Computed values

formula, space group, system, method, remark, result, experimental value
Sc4SiS2, Cmcm, (011) surface, r2SCAN+rVV10, -, surface energy per unit area 1.27 J m-2, -
ScInTe3, R3m, -, r2SCAN+rVV10, -, volume per atom 33.1 Å^3/atom, -
BiMoO4(010) surface, Pna21, -, r²SCAN, -, surface energy per unit area 0.54 J m-2, -
GdAg3Br6(22-1) surface, C2, -, r2SCAN+rVV10, perhaps lowered by a distortion, surface energy per unit area 0.28 J m-2, -
Cu9Al4, P-43m, -, r²SCAN, -, enthalpy of formation -0.23 eV/atom, formation enthalpy -294 kJ/mol (298 K)
TiWO4, P2/m, neutral vacancy on the Ti sublattice (V(Ti)), r2SCAN+U, -, vacancy-induced change in total magnetic moment 0.00 μB, -
V2Al3, C2/m, -, r²SCAN, -, volume per atom 14.3 Å^3/atom, -
Sr2VO4Br, Pbcm, -, r²SCAN, -, volume per atom 17.8 Å^3/atom, -
In7WSe20, P1, -, r2SCAN+rVV10, -, enthalpy of formation -0.34 eV/atom, -
CaAgIn4, Cmcm, -, r²SCAN, -, volume per atom 24.8 Å^3/atom, -
rubidium calcium tantalate, P4/mmm, -, HSE, -, magnetic moment 0.00 μ_B/atom, -
PrY11In12S36, Pm, -, HSE06+D3, 4f moments left out, magnetic moment 0.00 μ_B/atom, -
beta-strontium carbodiimide, -, -, "HSE06 with spin-orbit coupling where it matters, at 300 K", -, conduction-band DOS effective mass from HSE06 0.59 m0, -
Ir4ZnGa3, P4/mmm, -, r²SCAN, -, enthalpy of formation -0.45 eV/atom, -
Sr4Ni3O9, P321, -, r²SCAN, -, calculated direct band gap 1.02 eV, -
PbSnTe2, R-3m, -, r2SCAN+rVV10, -, calculated Eg 0.52 eV, -
Ca2ScTaO6, P21/c, (010) surface, r²SCAN, -, surface energy per unit area 1.42 J m-2, -
brownmillerite Sr2MnGaO5, -, -, r²SCAN, -, enthalpy of formation -2.62 eV/atom, -
hexagonal Li2O2, P63/mmc, -, HSE, -, enthalpy of formation -1.43 eV/atom, formation enthalpy -151.9 kcal/mol (298 K)
Ag3Sb, Pmmn, -, r²SCAN, -, enthalpy of formation 0.05 eV/atom, "formation enthalpy 1.13 kJ/mol (powder, EMF of galvanic cells)"
Cs3GaO3, C2/m, -, "the study of doping limits (r2SCAN, against HSE06's band edges)", -, n-type doping limit below the conduction band minimum 0.82 eV, -
Na3LaTa4O12F2, R-3m, -, r²SCAN, -, enthalpy of formation -3.19 eV/atom, -
barium metasilicate(001) surface, P212121, atoms: as cut, r²SCAN, -, E_vac − E_VBM (semilocal DFT) 5.33 eV; electron affinity (semilocal DFT) -0.03 eV, -
Li7Ni5V6O24, P-1, "neutral vacancy on the vanadium sublattice (v(V)), V-rich", r2SCAN+U, -, formation energy 10.00 eV, -
Ca4ZnO5, C2/m, -, r²SCAN, -, conduction-band density of states effective mass 0.45 m0; hole density-of-states effective mass 6.38 m0; minimum interband spacing to the next-higher band over near-edge electron states 1.47 eV; electron effective mass in the lightest direction 0.43 m0; maximum directional electron effective mass 0.52 m0; energy of the lowest opposite-spin conduction state above the conduction band minimum 0.00 eV, -
In2Ga4O9, P-3c1, -, GGA-PBEsol, -, modulus of elasticity in shear 78 GPa; Young's modulus 208 GPa, -
Sc6MnRu5(011) surface, Immm, -, r²SCAN, "on (011), with the saddle 0.78 eV below the gas", r2SCAN activation energy for H2O dissociation from the gas phase 0.00 eV, -
TiWC2, R-3m, -, r²SCAN, -, volume per atom 10.2 Å^3/atom, -
Nb12InSn3(103) surface, Pmmm, -, GGA-PBEsol, -, surface energy per unit area 2.23 J m-2, -
Ta2ReSeS5(001) surface, Cm, -, r²SCAN, -, energy of hydrogen adsorption with the regularized-restored SCAN (r²SCAN) functional 0.15 eV; energy of chlorine adsorption with the regularized-restored SCAN (r²SCAN) functional 0.86 eV; hydrogen adsorption energy minus chlorine adsorption energy with the r2SCAN meta-GGA functional -0.71 eV, -
AuTa2S4, Imm2, -, r²SCAN, -, volume per atom 21.3 Å^3/atom, -
Ba5Sb2O2(100) surface, Ima2, -, r²SCAN, -, ionization potential (IP) 1.97 eV, -